Within DFT-PBEsol, Y3CdGaS7 [P63] (remark: doubtful) is found to have a hole conductivity effective mass (directional harmonic mean) of 0.780 mₑ. Within DFT (LDA), a sheet of Td-WTe2 (2 layers) is found to have a work function of 4.66 eV. Experiment gives WTe2 (Pmn21) a work function of 4.9 eV ((001) face, laser ARPES).